Calculated properties

When the (110) surface plane of zinc-blende copper(I) chloride (space group F-43m) (11.2 Å thick layer) is calculated with HSE06, the theoretical minimum direct band gap is 3.139 eV. In experiments on bulk CuCl (F-43m), the band gap is 3.4 eV.
When Fe3RuZn2Ge2 (space group I4mm) is calculated with PET-OMat-S (machine-learned potential), the enthalpy of formation is 0.04 eV per atom.
When Si substituting for Sb (site 4 of 6) in InGaAlSb3 (space group Pmm2) (1 in 12) is calculated with MACE-MPA-0 (machine-learned potential), the ΔE_sub is 1.01 eV.
When HfZr2TaS8 (space group P2) is calculated with PBE+D3(BJ), the volume is 20.8 Å³/atom.